Calculated properties

## Cr2Sr3O8 (space group R-3m)
DFT (LDA) results
net spin moment: 0.15 μB/atom
experiment: Cr2Sr3O8 (monoclinic, orbitally ordered, C2/c): saturation moment per atom = 0.1515 μB (single crystal, in a saturating field, 1.5 K, pulsed high-field magnetisation)

## RhCeAs (space group Pnma)
revTPSS results
net spin moment: 0.00 μB/atom

## V5Ge3 (space group I4/mcm)
r²SCANh results
V spin moment: 1.69 μB

## Ca2N (space group R-3m)
rVV10 results
C33: 55.7 GPa
C44: 4.0 GPa
C66: 37.4 GPa

## cubic zinc telluride
DFT-r2SCAN results
atomic volume: 28.6 Å3/atom
experiment: volume = 28.22 Å³/atom (diffraction)

## kotoite (magnesium orthoborate)
revPBE+D3 results
cell length a: 4.513 Å
lattice constant b: 5.398 Å
lattice parameter c: 8.430 Å
experiment: a = 4.497, b = 5.398, c = 8.416 Å (diffraction, on the paper's own axes)

## YAlO3 (space group Pnma)
DFT-HSE06 results
high-frequency dielectric constant ε∞: 3.70
experiment: electronic permittivity = 3.625 (orthorhombic distorted perovskite (Pbnm), single crystal, along b, 300 K, spectroscopic ellipsometry)

## KSb5S8 (space group Pc)
r²SCAN-L results
formation energy: -0.48 eV/atom

## TiCu2Rb2S4 (space group P42/mcm)
DFT-PBE results
atomic volume: 23.8 Å3/atom
experiment: volume = 22.95 Å³/atom (153 K, diffraction)

## VAu2 (space group Cmcm)
LAK results
atomic volume: 18.0 Å3/atom
experiment: volume = 15.93 Å³/atom (diffraction)

## CuCdSe2O6 (space group P21/c)
DFT (LDA) results
cell length a: 7.424 Å
lattice constant b: 10.184 Å
lattice parameter c: 7.042 Å
beta: 93.59 °

## layered perovskite strontium pyroniobate (space group Cmc21)
HSE06+D3 results
high-frequency dielectric constant ε∞: 4.12